Computed values

crystal	space group	case	theory	remark	highest-frequency Γ mode without LO–TO splitting [cm⁻¹]	expt.
CdZnS2	P-4m2	uniaxial [100] strain of -4.5%	DFT (r2SCAN)	without LO-TO splitting	321	-
Sn2PbSi	R3m	-	PET-OMAD-S (machine-learned potential)	without LO-TO splitting	305	-
TiW	Pm-3m	uniaxial [111] strain of -1.2%	DFT (r2SCAN)	without LO-TO splitting	252	-
Al4SeS3	Pm	-	PET-MAD-S 1.6 (machine-learned potential)	without LO-TO splitting	472	-
YGa2N3	P-3m1	-	PET-OMAD-S (machine-learned potential)	without LO-TO splitting	596	-
gallium mononitride	-	ε_biax = -1.5% in the (0001) plane	PET-OMat-S (machine-learned potential)	without LO-TO splitting	671	unstrained GaN (P63mc): highest zone-centre phonon = 692 cm⁻¹ (300 K, inelastic x-ray scattering)
Au4InSb	R3	-	PET-OMat-S (machine-learned potential)	without LO-TO splitting	161	-
ZrPtS2Se2	-	nanosheet, -0.75% in-plane biaxial strain	GFN1-xTB (tight binding)	doubtful: the cells may differ in a second way, such as a distortion that only some of them made, so their differences needn't come from the stated change; without LO-TO splitting	357	-
CsAu3NI	P3m1	-	PET-OMAD-S (machine-learned potential)	without LO-TO splitting	513	-
rutile-type zirconium oxide	-	-	MACE-MPA-0 (machine-learned potential)	without LO-TO splitting	721	ZrO2 (monoclinic, P21/c): highest zone-centre phonon = 757 cm⁻¹ (highest Raman-active mode, Raman spectroscopy)
FeCo9	Amm2	-	PET-OMat-S (machine-learned potential)	without LO-TO splitting	271	-
BaMgSe2	R-3m	under 4 GPa pressure	DFT (PBE)	without LO-TO splitting	247	-
Ge3Si	C2/m	-	rev-vdW-DF2	without LO-TO splitting	439	-
Ba3ZrSn2O9	P-3m1	-	rigid-ion Morse (force field)	without LO-TO splitting	844	-
MoNbS4	P-6m2	+2.4% biaxial strain in the (0001) plane, other dimensions held	PBE+D3(BJ)	without LO-TO splitting	429	-
Al4PSb3	Pmm2	ε_biax = +2% in the (001) plane	MACE-MPA-0+D3(BJ) (machine-learned potential)	without LO-TO splitting	376	-
CeOTe	F-43m	-	r2SCAN+D3(BJ)	without LO-TO splitting	188	-
TaW2Nb	Pmmm	-	DFT (PBEsol)	without LO-TO splitting	256	-
lithium orthogermanate	P-1	-	MACE-MPA-0 (machine-learned potential)	without LO-TO splitting	728	Li4GeO4 (Cmcm): highest zone-centre phonon = 762.1 cm⁻¹ (powder, Raman at room temperature)
V2Nb	P-3m1	-	PET-OMat-S (machine-learned potential)	without LO-TO splitting	287	-
MnRh2Ge	Fm-3m	cell parameters taken from MnCo2Ge	DFT (PBE)	without LO-TO splitting	322	-
Ba2PCl	R-3m	uniaxial [1-100] strain of +1.5%	DFT (PBE)	without LO-TO splitting	220	-
L12 TaIr3	-	ε_biax = +0.75% in the (001) plane	DFT (r2SCAN)	without LO-TO splitting	176	-
TaLi2	Cmmm	-	MACE-MPA-0 (machine-learned potential)	without LO-TO splitting	361	-
Ta3C2	R3m	-	DFT (PBE)	without LO-TO splitting	648	-
Cu3TeS3Cl	R3m	+2% biaxial strain in the (0001) plane	DFT (PBEsol)	without LO-TO splitting	334	unstrained Cu3TeS3Cl (R3m): highest zone-centre phonon = 359 cm⁻¹ (powder, Raman)
ScRe5Sn2C2	I4/mmm	-	PET-OMat-S (machine-learned potential)	without LO-TO splitting	762	-
In2GaAlSb4	Cm	-	PET-OMat-S (machine-learned potential)	without LO-TO splitting	291	-
Ge2SSe	-	nanosheet, +1% in-plane biaxial strain	DFT (PBEsol)	without LO-TO splitting	315	-
Cr2Tl	I4/mmm	under biaxial strain of +3% in the (001) plane, other dimensions fixed	PET-MAD-S 1.6 (machine-learned potential)	without LO-TO splitting	280	-
BiInO2Te	I4mm	-	SevenNet-l3i5 (machine-learned potential)	without LO-TO splitting	454	-
Hg3ZnSe4	P3m1	-	Stillinger-Weber (force field)	without LO-TO splitting	311	-